DFT results

With PET-OMAD-S (machine-learned potential), we obtain for PbGe2Si2 [R3m, #160] a minimum optical phonon frequency ω_min at the Γ point (imaginary modes negative) of 26.79 cm^-1, a lattice thermal conductivity at room temperature, averaged over x, y and z of 11.13 W/m-K, a 300 K lattice thermal conductivity (LTC) transverse to the c axis of 13.83 W/m-K and a mean κ_lat of the monoisotopic crystal at room temperature of 11.86 W/m-K.
Calculations on AlB2-type CrB2 [P6/mmm] (+0.75% shear strain between [1-100] and [11-20]) with r²SCAN yield an electronic DOS in a window of about ±0.2 eV centered on the Fermi energy of 0.400 states/eV per atom, a Fermi velocity averaged over the Fermi surface of 3.222 10⁵ m/s, a spin polarization ratio near the Fermi energy of 68.21 %, a maximum local spin moment of 2.079 μ_B, a strain energy E_s of 0.335 meV atom⁻¹ and a σ_shear of 1.796 GPa. In experiments on unstrained CrB2 (hexagonal C32 (AlB2-type), P6/mmm), the ordered moment is 0.5 μB (single crystal, for Cr, neutron scattering).
Calculations on ScSb [P6_3/mmc, #194] with r²SCAN yield an electronic DOS in a window of about ±0.2 eV centered on the Fermi energy of 0.189 states/eV per atom, a Fermi velocity averaged over the Fermi surface of 4.916 10⁵ m/s, a direction-averaged Drude plasma frequency of 2.234 eV, an ω_p (basal plane) of 2.361 eV, a product of resistivity and electron mean free path, averaged over directions of 56.95 10⁻¹⁶ Ω m² and a (ρλ)_ab of 50.93 10⁻¹⁶ Ω m².
Calculations on IrW2Ta2 [I4/mmm, #139] with HISS yield an average volume per atom of 16.2 Å³/atom.
Calculations on CdHgZn6Te8 [P3m1] with r²SCAN yield a density of 5.933 g/cm³, an average nearest-neighbor distance of 2.677 Å, a lattice parameter a of 4.388 Å, a c of 28.98 Å and a ⟨d⟩ from the Te site to its 4 NNs of 2.699 Å.
Calculations on TlScF6 [R-3] with AM05 (remark: doubtful: it includes the strain energy of another functional's geometry) yield a heat of formation of -2.88 eV/atom.
With r²SCAN, we obtain for ZnCuAu2 [P4/mmm, #123] a minimum optical phonon frequency ω_min at the Γ point (imaginary modes negative) of 67.69 cm^-1.
Calculations on SnPb3S2Te2 [P3m1, #156] (under 6 GPa pressure) with WC yield an electronic DOS in a window of about ±0.2 eV centered on the Fermi energy of 0.372 states/eV per atom.